Simulation summary

Compound; Symmetry; System; Method; Remark; Result
Cu7Zn9; Pm-3m; pH: 7; a Pourbaix diagram (r2SCAN, with tabulated energies of ions and oxides); -; "Pourbaix decomposition energy at pH 7 and 1.23 V 2.47 eV per atom; fraction of atoms, not counting oxygen and hydrogen, that pass into solution or the gas phase at pH 7 and a potential of 1.23 V 56 %; volume of oxygen-bearing solid decomposition products relative to the original volume at 1.23 V and pH 7 0.7"
MgZn2BeO4 (110) surface; I-42m; -; r²SCAN; -; surface energy per unit area 1.3 J m-2
NaBiTe2; Fd-3m; -; derived from perturbation theory for the dielectric response (r2SCAN); -; "maximum refractive index n over all polarization directions 3.47; average Bi BEC 4.95 e"
TlHoTe4; P4/nbm; -; HSE06; 4f levels left out; calculated electronic band gap 0.5 eV